First-principles data

At the r²SCAN+rVV10 level, β-SnSe (Cmcm) (+1% uniaxial strain along [001]) shows an average volume per atom of 27 Å³/atom. Experimentally, unstrained SnSe (Fm-3m) has a volume of 27.27 Å³/atom (diffraction).
According to DFT-HSE06, trigonal RaMgPH (P3m1, no. 156) has an average volume per atom of 23 Å³/atom.
According to vdW-DF2, monoclinic Mg2CdSn3O6 (Cm, no. 8) has an average volume per atom of 20 Å³/atom.
At the DFT-PBEsol level, tetragonal ZrIr2Co (P4/mmm, no. 123) (-2.4% biaxial strain parallel to (100)) shows an average volume per atom of 14 Å³/atom.
According to MACE-MPA-0 (machine-learned potential), trigonal HfCo2NiSi5 (P3m1, no. 156) (under uniaxial strain of -0.8% in the [0001] direction) has an average volume per atom of 14 Å³/atom.
According to DFT-PBEsol, orthorhombic ThTlCuSe3 (Cmcm, no. 63) has an average volume per atom of 26 Å³/atom. When it is measured, the volume is 26.79 Å³/atom (100 K, diffraction).
At the PET-MAD-S 1.6 (machine-learned potential) level, cubic FrKScAgCl6 (F-43m, no. 216) shows an average volume per atom of 28 Å³/atom.
At the DFT-r2SCAN level, wurtzite InAs (P6_3mc, no. 186) (under uniaxial strain of +2% in the [0001] direction) shows an average volume per atom of 29 Å³/atom. Measurements on unstrained InAs (F-43m) find a volume of 27.79 Å³/atom (diffraction).
At the DFT-HSE06 level, tetragonal Zr8NiRuGa2 (P422, no. 89) shows an average volume per atom of 20 Å³/atom.
At the DFT-r2SCAN level, trigonal Cd3Hg2Zn3S8 (P3m1, no. 156) shows an average volume per atom of 23 Å³/atom.
At the DFT-r2SCAN level, monoclinic Zn3Pb5S8 (Pm, no. 6) shows an average volume per atom of 27 Å³/atom.
At the MACE-MPA-0+D3(BJ) (machine-learned potential) level, Ag4CuAuNb2Te8 (I-4m2) (at 3 GPa) shows an average volume per atom of 27 Å³/atom.